VNi₂Ge, (010) film, around 8 Å in thickness, indices relative to the ordered structure's axes, outermost Ni exchanged for Pt; r2SCAN; N(E) within ~0.2 eV of EF 0.667 states/eV per atom
GePtO₄ (space group Cmmm); HISS; computed energy band gap 2.58 eV
ScBiO₄ (space group P2/c); PBEsol; bulk modulus 141 GPa
Pd₈CuIn₂(100) surface (space group C2/m), 13.3 Å thick; PBEsol; WF 4.46 eV
La2Pd4InAl3 (space group C222), Cd substituting for Al (5-fold site), 1 in 9; r2SCAN; N(E) within ~0.4 eV of EF 0.598 states/eV per atom
Rb₂MnI₆(111) surface (space group Fm-3m), 12.8 Å thick; PBEsol+SOC; maximum local spin moment 3.304 μB; highest atom-resolved orbital moment mL in absolute value 0.092 μB
NiSiP₂(11-20) surface (space group P3m1), 6.9 Å thick; r²SCAN+rVV10; E_surf 1.26 J m⁻²
FeCo₄Ni₄ (space group I4/mmm); r2SCAN; formation energy -0.03 eV per atom
Ti₈C₆SbAs (space group P2/m); SCAN+rVV10; N(E) within ~0.4 eV of EF 0.523 states/eV per atom
La₃Au₂Ag₃ (space group P-62m); PBEsol; formation energy -0.48 eV per atom
ordered CdS₀.₂₅Se₀.₇₅(010) surface (space group C2/m), 7.9 Å thick; HSE12s (remark: doubtful: this k-mesh is coarse for a metal); conduction band minimum below the vacuum level 4.64 eV
Ti₄Nb₄Zn (space group I4/mmm); PBEsol; bulk modulus 145 GPa
IrSn₂(311) surface (space group Fm-3m), 3.8 Å thick; WC (remark: doubtful: it includes the strain energy of another functional's geometry); E_surf 1.23 J m⁻²
Pu₂Ni₂Sn(100) surface (space group P4/mbm), 10.6 Å thick; PBEsol (remark: not the ground state); mean nearest-neighbour distance 2.596 Å; z_max − z_min of the slab's atomic positions 9.292 Å; separation of the closest pair of atoms 2.389 Å
CaLaPd2As2 (space group P-3m1), neutral Pd vacancy, 24-atom cell, from the pure elements; r2SCAN; defect formation enthalpy ΔHf 1.07 eV
TaWV2C4 (space group P2/m); HSE06; N(E) within ~0.4 eV of EF 0.375 states/eV per atom
Mn₂Fe₃Pd(010) surface (space group C2/m), 3.5 Å thick; HSE06; N(E) within ~0.2 eV of EF 0.217 states/eV per atom; spin polarisation of the electronic states near the Fermi level 23.13 %; maximum local spin moment 4.120 μB
M-type LuTaO₄ (space group C2/c), Al on the Ta site, sublattice concentration 1/4; OFR2 (remark: doubtful: it includes the strain energy of another functional's geometry); energy of substitution 5.19 eV
wurtzite CdSe(10-10) surface, 11.2 Å thick; r2SCAN; ionization potential 5.96 eV; vs lab value: CdSe (P63mc): ionisation energy = 6.62 eV (photoemission)
BaAuAgGe₂ (space group I-4m2), neutral Au interstitial, simulation box of 25 atoms; r2SCAN; maximum displacement of a host atom from its unrelaxed position 0.481 Å
Ba₄Hf₃S₁₀ (space group I4/mmm), Bi on the Hf site (site 2 of 2), sublattice concentration 1/6; TASK; total spin moment per cell 0.928 μB; maximum local spin moment 0.063 μB
ordered Si₀.₅Ge₀.₂₅Sn₀.₂₅ (space group I2₁2₁2₁), neutral vacant Sn site, simulation box of 32 atoms; PBEsol; computed HOMO-LUMO gap 0.000 eV
Ta₂Nb₂Ru (space group I4/mmm); r2SCAN; average volume per atom 17.0 Å³/atom
Ta2RuPt (space group C2/m), (001) surface, 14.5 Å film; HISS+SOC; N(E) within ~0.2 eV of EF 0.497 states/eV per atom
Nb₂CSe₂ (space group P-3m1), sheet, 1-layer-thick film; vdW-DF-C09; cleavage energy 0.43 J m⁻²
Ti₂W₂C₃(001) surface (space group C2/m), 15.4 Å thick; SOGGA; WF 4.05 eV
EuPtGe₃(100) surface (space group I4mm), 6.7 Å thick; PBEsol+SOC; WF 4.14 eV
MgAgCuIn (space group F-43m); LDA; N(E) within ~0.4 eV of EF 0.248 states/eV per atom
Y₄InSnC₂ (space group P-6m2); vdW-DF2; N(E) within ~0.2 eV of EF 0.549 states/eV per atom
VMo4 (space group R-3m), (0001) surface, 4.5 Å film; HSE06; WF 3.62 eV
Nb₃Al₈(100) surface (space group C2/m), 4.6 Å thick; r2SCAN; N(E) within ~0.2 eV of EF 0.423 states/eV per atom
Fe5Co3 (space group I4/mmm), (100) surface, 4.0 Å film; PBEsol+SOC; N(E) within ~0.2 eV of EF 0.874 states/eV per atom; maximum local spin moment 2.792 μB; highest atom-resolved orbital moment mL in absolute value 0.093 μB